DFT results

nickeline (NiAs) (P63/mmc) was studied in DFT-LDA, where its cell volume per atom equals 13.6 Å3/atom. Experimentally, it has a volume of 14.07 Å³/atom (diffraction).